First-principles data

zinc-blende GaAs / DFT-LDA (remark: without LO-TO splitting) / highest zone-center phonon frequency: 272 cm-1; vs measured: highest zone-centre phonon 269 cm⁻¹ (far-infrared ellipsometry)
As1 W1 (space group I4_1md) / PET-OMAD-S (machine-learned potential) (remark: without LO-TO splitting) / highest zone-center phonon frequency: 274 cm-1
Ag3 Ta1 (space group Pm-3m) / DFT (PBEsol) (remark: without LO-TO splitting) / highest zone-center phonon frequency: 140 cm-1
zinc-blende CdTe (space group F-43m) / DFT (PBE) (remark: without LO-TO splitting) / highest zone-center phonon frequency: 130 cm-1; vs measured: highest zone-centre phonon 141 cm⁻¹ (Raman scattering)
Al1 Cu1 Hf2 (space group Fm-3m) / DFT (PBEsol) (remark: without LO-TO splitting) / highest zone-center phonon frequency: 305 cm-1
AlB2-type ZrB2 / PET-OMAD-S (machine-learned potential) (remark: without LO-TO splitting) / highest zone-center phonon frequency: 740 cm-1
LiPd (space group P-6m2) / DFT (PBEsol) (remark: without LO-TO splitting) / highest zone-center phonon frequency: 410 cm-1
carobbiite (KF), at 15 GPa / DFT (PBE) (remark: without LO-TO splitting) / highest zone-center phonon frequency: 299 cm-1; vs measured: KF (Fm-3m) at ambient pressure: highest zone-centre phonon 185.8 cm⁻¹